Q: What does rVV10 give for 2H-TaS₂ (remark: without LO-TO splitting)?
A: The highest zone-center phonon frequency is 384 cm-1.
In experiments on it, the highest zone-centre phonon is 400 cm⁻¹ (2H, Raman spectroscopy).

Task: estimate the SevenNet-0 (machine-learned potential) result for tetragonal SrRhGe₃ [I4mm] (under 5 GPa) (remark: without LO-TO splitting).
Answer: highest zone-center phonon frequency 230 cm-1

Q: What does PBEsol give for orthorhombic Ba₂Bi₃ [Immm] (+2% equibiaxial strain in (001), other strain components zero) (remark: without LO-TO splitting)?
A: The highest zone-center phonon frequency is 100 cm-1.

Q: What does r2SCAN give for tetragonal Zn₄SeTe₃ [P4̄m2] (remark: without LO-TO splitting)?
A: The highest zone-center phonon frequency is 209 cm-1.